Calculated properties

Crystal, Space group, Theory, Volume [Å³/atom], experiment
monoclinic Sc₃CO₂, "C2/m, monoclinic", r2SCAN, 11.6, -
orthorhombic V₃NiO, "Cmcm, orthorhombic", r2SCAN, 11.3, -
Hf5Hg3N3, P3m1, r2SCAN, 16.1, -
tetragonal TiNi₂Pd, "P4/mmm, tetragonal", r2SCAN, 12.6, -
monoclinic SiSBr₂, "C2/c, monoclinic", HSEsol, 32.9, -
trigonal Na₈Ta₉N₁₈, "P-31m, trigonal", r2SCAN, 12.3, -
monoclinic Zr₆Ga₂C, "P2₁/c, monoclinic", r2SCAN, 19.8, -
tetragonal BiPaO₄, "I4₁/amd, tetragonal", r2SCAN, 13.7, -
hexagonal Zr₂ZnN, "P6₃/mmc, hexagonal", r2SCAN, 16.3, -
triclinic Ga₁₅TiSn₇IrO₄₀, "P1, triclinic", r²SCANh, 11.9, -
orthorhombic Lu₂BiO₂, "Amm2, orthorhombic", r²SCAN+rVV10, 19.8, -
rhombohedral Mg₂Be₁₇, "R-3m, rhombohedral", r2SCAN, 9.3, -
tetragonal NaSiBO₄, "I-4, tetragonal", r2SCAN, 10.7, NaSiBO4 (P63): volume = 10.25 Å³/atom (diffraction)
hexagonal Ta₃C₂, "P6₃mc, hexagonal", r2SCAN, 12.8, -
tetragonal LaMg₂TaO₆, "P4₂/n, tetragonal", r2SCAN, 11.7, -
orthorhombic YIrWO₆, "Pna2₁, orthorhombic", r2SCAN, 11.8, -